DFT results

compound; symmetry; method; remark; result; experiment
monoclinic sodium nickel oxide; -; HSE06 hybrid DFT; -; "highest zone-centre vibrational wavenumber from HSE06, excluding the LO shift 638 cm^-1; HSE06 differential Raman cross section per unit volume of the most intense peak above 50 cm⁻¹ 562.3 10⁻⁹ per cm and steradian; HSE06-calculated total Raman efficiency S_tot for shifts above 50 cm⁻¹ without LO lines 673.3 10⁻⁹ per cm and steradian; HSE06 area fraction of the strongest peak in the Raman spectrum 84 %; HSE06 Raman shift of the most intense line 607 cm^-1"; -
BiSrO2Cl; No. 63; HSE06 hybrid DFT; -; "highest zone-centre vibrational wavenumber from HSE06, excluding the LO shift 585 cm^-1; HSE06 differential Raman cross section per unit volume of the most intense peak above 50 cm⁻¹ 137.3 10⁻⁹ per cm and steradian; HSE06-calculated total Raman efficiency S_tot for shifts above 50 cm⁻¹ without LO lines 557.4 10⁻⁹ per cm and steradian; HSE06 area fraction of the strongest peak in the Raman spectrum 25 %"; -
Cu8SiS6; No. 31; HSE06 hybrid DFT; -; "highest zone-centre vibrational wavenumber from HSE06, excluding the LO shift 581 cm^-1; Raman scattering efficiency of the strongest peak in the 150–450 cm⁻¹ range (HSE06) 589.2 10⁻⁹ per cm and steradian; total Raman dS/dΩ (HSE06, non-LO modes, 150–450 cm⁻¹) 1585.7 10⁻⁹ per cm and steradian; HSE06 peak area of the strongest Raman mode in the 150–450 cm⁻¹ region, normalized to the area of the entire spectrum 21 %; position of the strongest Raman peak between 150 and 450 cm⁻¹ (HSE06) 437 cm^-1"; -
murdochite-type MnNi6O8; -; HSE06 hybrid DFT; -; "highest zone-centre vibrational wavenumber from HSE06, excluding the LO shift 622 cm^-1; HSE06 I_IR of the most intense line 4017 km/mol per formula unit; volume-normalized sum of all IR mode intensities calculated with HSE06 60.17 km/mol per Å³; fraction of the total IR intensity in the strongest line (HSE06) 46 %; HSE06 frequency of the most intense IR mode 419 cm^-1"; -
CaYO2(O2); Cm; HSE06 hybrid DFT; -; "highest zone-centre vibrational wavenumber from HSE06, excluding the LO shift 1294 cm^-1; HSE06 differential Raman cross section per unit volume of the most intense peak above 50 cm⁻¹ 159.1 10⁻⁹ per cm and steradian; HSE06-calculated total Raman efficiency S_tot for shifts above 50 cm⁻¹ without LO lines 452.4 10⁻⁹ per cm and steradian; HSE06 area fraction of the strongest peak in the Raman spectrum 35 %; HSE06 Raman shift of the most intense line 1294 cm^-1"; -
CaMn2F6; P42/mnm; HSE06 hybrid DFT; -; "highest zone-centre vibrational wavenumber from HSE06, excluding the LO shift 459 cm^-1; HSE06 I_IR of the most intense line 713 km/mol per formula unit; volume-normalized sum of all IR mode intensities calculated with HSE06 18.39 km/mol per Å³; fraction of the total IR intensity in the strongest line (HSE06) 30 %"; -
orthorhombic lanthanum titanium trioxide; No. 62; HSE06 hybrid DFT; -; "highest zone-centre vibrational wavenumber from HSE06, excluding the LO shift 685 cm^-1; HSE06 differential Raman cross section per unit volume of the most intense peak above 50 cm⁻¹ 764.1 10⁻⁹ per cm and steradian; HSE06-calculated total Raman efficiency S_tot for shifts above 50 cm⁻¹ without LO lines 2822.2 10⁻⁹ per cm and steradian; HSE06 area fraction of the strongest peak in the Raman spectrum 27 %"; highest zone-centre phonon = 655 cm⁻¹ (300 K, polarized micro-Raman)
Ca2Ba2Sb2O; No. 139; HSE06 hybrid DFT; -; "highest zone-centre vibrational wavenumber from HSE06, excluding the LO shift 295 cm^-1; HSE06 differential Raman cross section per unit volume of the most intense peak above 50 cm⁻¹ 741.9 10⁻⁹ per cm and steradian; HSE06-calculated total Raman efficiency S_tot for shifts above 50 cm⁻¹ without LO lines 1075.3 10⁻⁹ per cm and steradian; HSE06 area fraction of the strongest peak in the Raman spectrum 69 %; HSE06 Raman shift of the most intense line 109 cm^-1"; -
PdCs3F5; No. 127; HSE06 hybrid DFT; -; highest zone-centre vibrational wavenumber from HSE06, excluding the LO shift 522 cm^-1; -
Fe5Cu2Li5O12; No. 5; HSE06 hybrid DFT; -; "highest zone-centre vibrational wavenumber from HSE06, excluding the LO shift 669 cm^-1; HSE06 I_IR of the most intense line 2564 km/mol per formula unit; volume-normalized sum of all IR mode intensities calculated with HSE06 87.43 km/mol per Å³; fraction of the total IR intensity in the strongest line (HSE06) 13 %"; -
SrBi2O4; C2/m; HSE06+D3; -; "highest zone-centre vibrational wavenumber from HSE06, excluding the LO shift 701 cm^-1; fraction of the total IR intensity in the strongest line (HSE06) 30 %; HSE06 I_IR of the most intense line 1714 km/mol per formula unit; volume-normalized sum of all IR mode intensities calculated with HSE06 47.82 km/mol per Å³; HSE06 frequency of the most intense IR mode 220 cm^-1"; -
Lu2CuO4; I4/mmm; HSE06 hybrid DFT; -; "highest zone-centre vibrational wavenumber from HSE06, excluding the LO shift 642 cm^-1; HSE06 differential Raman cross section per unit volume of the most intense peak above 50 cm⁻¹ 20.6 10⁻⁹ per cm and steradian; HSE06-calculated total Raman efficiency S_tot for shifts above 50 cm⁻¹ without LO lines 51.3 10⁻⁹ per cm and steradian; HSE06 area fraction of the strongest peak in the Raman spectrum 40 %"; -
potassium hexafluoromanganate(IV) (K2MnF6); No. 225; HSE06 hybrid DFT; -; "highest zone-centre vibrational wavenumber from HSE06, excluding the LO shift 633 cm^-1; HSE06 I_IR of the most intense line 1333 km/mol per formula unit; volume-normalized sum of all IR mode intensities calculated with HSE06 12.18 km/mol per Å³; fraction of the total IR intensity in the strongest line (HSE06) 77 %; HSE06 frequency of the most intense IR mode 633 cm^-1"; -
beryllium iodide (BeI2); No. 72; HSE06+D3; -; "highest zone-centre vibrational wavenumber from HSE06, excluding the LO shift 517 cm^-1; fraction of the total IR intensity in the strongest line (HSE06) 60 %; HSE06 I_IR of the most intense line 580 km/mol per formula unit; volume-normalized sum of all IR mode intensities calculated with HSE06 10.10 km/mol per Å³; HSE06 frequency of the most intense IR mode 401 cm^-1"; -
Mn2Sc2O7; Fd-3m; HSE06 hybrid DFT; -; "highest zone-centre vibrational wavenumber from HSE06, excluding the LO shift 810 cm^-1; HSE06 differential Raman cross section per unit volume of the most intense peak above 50 cm⁻¹ 691.1 10⁻⁹ per cm and steradian; HSE06-calculated total Raman efficiency S_tot for shifts above 50 cm⁻¹ without LO lines 1431.1 10⁻⁹ per cm and steradian; HSE06 area fraction of the strongest peak in the Raman spectrum 48 %; HSE06 Raman shift of the most intense line 537 cm^-1"; -
phosphorus sesquisulfide (P4S3); No. 62; HSE06+D3; -; "highest zone-centre vibrational wavenumber from HSE06, excluding the LO shift 519 cm^-1; HSE06 differential Raman cross section per unit volume of the most intense peak above 50 cm⁻¹ 1846.0 10⁻⁹ per cm and steradian; HSE06 area fraction of the strongest peak in the Raman spectrum 26 %; HSE06-calculated total Raman efficiency S_tot for shifts above 50 cm⁻¹ without LO lines 7142.7 10⁻⁹ per cm and steradian; HSE06 Raman shift of the most intense line 462 cm^-1"; -
rock-salt barium polonide; -; HSE06 hybrid DFT; -; "highest zone-centre vibrational wavenumber from HSE06, excluding the LO shift 80 cm^-1; HSE06 I_IR of the most intense line 224 km/mol per formula unit; volume-normalized sum of all IR mode intensities calculated with HSE06 2.42 km/mol per Å³; fraction of the total IR intensity in the strongest line (HSE06) 100 %; HSE06 frequency of the most intense IR mode 80 cm^-1"; -
IrMg3O6; No. 148; HSE06 hybrid DFT; -; "highest zone-centre vibrational wavenumber from HSE06, excluding the LO shift 811 cm^-1; HSE06 I_IR of the most intense line 2835 km/mol per formula unit; volume-normalized sum of all IR mode intensities calculated with HSE06 93.44 km/mol per Å³; fraction of the total IR intensity in the strongest line (HSE06) 28 %; HSE06 frequency of the most intense IR mode 620 cm^-1"; -
chalcopyrite CuGaS2; I-42d; HSE06 hybrid DFT; -; "highest zone-centre vibrational wavenumber from HSE06, excluding the LO shift 364 cm^-1; HSE06 I_IR of the most intense line 390 km/mol per formula unit; volume-normalized sum of all IR mode intensities calculated with HSE06 12.89 km/mol per Å³; fraction of the total IR intensity in the strongest line (HSE06) 40 %; HSE06 frequency of the most intense IR mode 329 cm^-1"; highest zone-centre phonon = 372 cm⁻¹ (chalcopyrite, Raman spectroscopy)
Cs2GeTe4; No. 62; HSE06+D3; -; "highest zone-centre vibrational wavenumber from HSE06, excluding the LO shift 247 cm^-1; HSE06 differential Raman cross section per unit volume of the most intense peak above 50 cm⁻¹ 38741.7 10⁻⁹ per cm and steradian; HSE06 area fraction of the strongest peak in the Raman spectrum 28 %; HSE06-calculated total Raman efficiency S_tot for shifts above 50 cm⁻¹ without LO lines 140518 10⁻⁹ per cm and steradian"; -
Sr2BN2Br; No. 166; HSE06 hybrid DFT; -; "highest zone-centre vibrational wavenumber from HSE06, excluding the LO shift 1770 cm^-1; HSE06 differential Raman cross section per unit volume of the most intense peak above 50 cm⁻¹ 88.0 10⁻⁹ per cm and steradian; HSE06-calculated total Raman efficiency S_tot for shifts above 50 cm⁻¹ without LO lines 223.5 10⁻⁹ per cm and steradian; HSE06 area fraction of the strongest peak in the Raman spectrum 39 %"; -
Sn4GeTe4Se; R3m; HSE06 hybrid DFT; -; "highest zone-centre vibrational wavenumber from HSE06, excluding the LO shift 161 cm^-1; HSE06 I_IR of the most intense line 4624 km/mol per formula unit; volume-normalized sum of all IR mode intensities calculated with HSE06 21.74 km/mol per Å³; fraction of the total IR intensity in the strongest line (HSE06) 70 %; HSE06 frequency of the most intense IR mode 67 cm^-1"; -
SnAlCuSe4; No. 82; HSE06 hybrid DFT; -; "highest zone-centre vibrational wavenumber from HSE06, excluding the LO shift 352 cm^-1; HSE06 I_IR of the most intense line 664 km/mol per formula unit; volume-normalized sum of all IR mode intensities calculated with HSE06 8.32 km/mol per Å³; fraction of the total IR intensity in the strongest line (HSE06) 45 %; HSE06 frequency of the most intense IR mode 349 cm^-1"; -
TiMnNiO4; No. 95; HSE06 hybrid DFT; -; "highest zone-centre vibrational wavenumber from HSE06, excluding the LO shift 715 cm^-1; HSE06 I_IR of the most intense line 887 km/mol per formula unit; volume-normalized sum of all IR mode intensities calculated with HSE06 85.18 km/mol per Å³; fraction of the total IR intensity in the strongest line (HSE06) 14 %"; -
TeF4; P212121; HSE06+D3; -; "highest zone-centre vibrational wavenumber from HSE06, excluding the LO shift 693 cm^-1; fraction of the total IR intensity in the strongest line (HSE06) 13 %; HSE06 I_IR of the most intense line 241 km/mol per formula unit; volume-normalized sum of all IR mode intensities calculated with HSE06 24.15 km/mol per Å³; HSE06 frequency of the most intense IR mode 159 cm^-1"; -
delafossite CuGaO2; R-3m; HSE06 hybrid DFT; -; "highest zone-centre vibrational wavenumber from HSE06, excluding the LO shift 729 cm^-1; HSE06 I_IR of the most intense line 1386 km/mol per formula unit; volume-normalized sum of all IR mode intensities calculated with HSE06 47.57 km/mol per Å³; fraction of the total IR intensity in the strongest line (HSE06) 66 %; HSE06 frequency of the most intense IR mode 379 cm^-1"; highest zone-centre phonon = 729 cm⁻¹ (rhombohedral delafossite, Raman spectroscopy)
Cu2MgP2O8; No. 1; HSE06 hybrid DFT; -; "highest zone-centre vibrational wavenumber from HSE06, excluding the LO shift 1144 cm^-1; HSE06 I_IR of the most intense line 1416 km/mol per formula unit; volume-normalized sum of all IR mode intensities calculated with HSE06 58.87 km/mol per Å³; fraction of the total IR intensity in the strongest line (HSE06) 17 %; HSE06 frequency of the most intense IR mode 1011 cm^-1"; -
Y3Mg2CrS8; R-3m; HSE06 hybrid DFT; -; "highest zone-centre vibrational wavenumber from HSE06, excluding the LO shift 371 cm^-1; HSE06 I_IR of the most intense line 2904 km/mol per formula unit; volume-normalized sum of all IR mode intensities calculated with HSE06 20.47 km/mol per Å³; fraction of the total IR intensity in the strongest line (HSE06) 44 %; HSE06 frequency of the most intense IR mode 226 cm^-1"; -
ZrHfSeS5; No. 6; HSE06+D3; relaxed again to a volume 9% smaller than its try's; "highest zone-centre vibrational wavenumber from HSE06, excluding the LO shift 547 cm^-1; fraction of the total IR intensity in the strongest line (HSE06) 36 %; HSE06 I_IR of the most intense line 658 km/mol per formula unit; volume-normalized sum of all IR mode intensities calculated with HSE06 11.27 km/mol per Å³; HSE06 frequency of the most intense IR mode 254 cm^-1"; -
SnBeAg2Te4; No. 121; HSE06 hybrid DFT; -; "highest zone-centre vibrational wavenumber from HSE06, excluding the LO shift 452 cm^-1; HSE06 I_IR of the most intense line 747 km/mol per formula unit; volume-normalized sum of all IR mode intensities calculated with HSE06 5.81 km/mol per Å³; fraction of the total IR intensity in the strongest line (HSE06) 53 %; HSE06 frequency of the most intense IR mode 373 cm^-1"; -
Ga2InN3; No. 36; HSE06 hybrid DFT; -; "highest zone-centre vibrational wavenumber from HSE06, excluding the LO shift 680 cm^-1; HSE06 I_IR of the most intense line 1709 km/mol per formula unit; volume-normalized sum of all IR mode intensities calculated with HSE06 75.19 km/mol per Å³; fraction of the total IR intensity in the strongest line (HSE06) 30 %"; -
Cu2ZnSiSeS3; Cm; HSE06 hybrid DFT; -; "highest zone-centre vibrational wavenumber from HSE06, excluding the LO shift 506 cm^-1; Raman scattering efficiency of the strongest peak in the 150–450 cm⁻¹ range (HSE06) 746.2 10⁻⁹ per cm and steradian; total Raman dS/dΩ (HSE06, non-LO modes, 150–450 cm⁻¹) 2231.7 10⁻⁹ per cm and steradian; HSE06 peak area of the strongest Raman mode in the 150–450 cm⁻¹ region, normalized to the area of the entire spectrum 32 %; position of the strongest Raman peak between 150 and 450 cm⁻¹ (HSE06) 345 cm^-1"; -